Simulation summary

Q: What does r²SCAN+D4 give for HfBr2F2 (I4/mmm)?
A: The calculated energy gap is 2.91 eV.

Q: What does DFT-r2SCAN give for Mg3Cd (I4/mmm)?
A: The net magnetization is 0.00 μB per atom.

Task: estimate the DFT-r2SCAN result for V3Fe3H (P4/mmm).
Answer: theoretical density 6.87 g/cc, decomposition energy (negative if stable) 48 meV atom⁻¹, atomization energy per atom 4.45 eV atom⁻¹ and DOS at the Fermi level 0.42 per eV per atom

Q: What does DFT-r2SCAN give for Rb2TiO3 (P21/m)?
A: The theoretical density is 4.07 g/cc, the decomposition energy (negative if stable) is 50 meV atom⁻¹ and the atomization energy per atom is 5.02 eV atom⁻¹.

Q: What does Boltzmann equation in PET-MAD, on a structure that the potential relaxed and DFT didn't give for CsYBr2F2 (P4/mmm) (temperature: 300)?
A: The relative coherence contribution to the lattice thermal conductivity at room temperature (BTE, machine-learned potential) is 8 %, the proportion of heat-carrying phonon scattering due to 4-phonon interactions at room temperature (Peierls-Boltzmann equation, machine-learning force field) is 18 % and the phonon MFP at 50% of cumulative κ_L at room temperature from the Boltzmann transport equation with an MLIP is 5.2 nm.

Task: estimate the DFT-r2SCAN result for LuYAl2O6 (Pmc21) (temperature: 300, grain: 20).
Answer: lattice thermal conductivity along the most conductive direction at room temperature (BTE, r2SCAN) 9.53 W m-1 K-1, isotopically pure average lattice thermal conductivity at room temperature (r2SCAN, BTE) 9.24 W m-1 K-1, four-phonon contribution to the total scattering rate of heat-carrying phonons at room temperature (BTE, r2SCAN) 4 % and phonon MFP at 50% of cumulative κ_L at room temperature from the Boltzmann transport equation with r2SCAN 95.2 nm

Q: What does DFT-r2SCAN give for CsNa2LuF6 (P21)?
A: The ε(0) is 7.3.

Task: estimate the DFT-r2SCAN result for cubic double perovskite Ba2ZnUO6 (remark: without LO-TO splitting).
Answer: top zone-centre optical mode 743 1/cm
In the lab, it shows a highest zone-centre phonon of 762 cm⁻¹ (powder, Raman).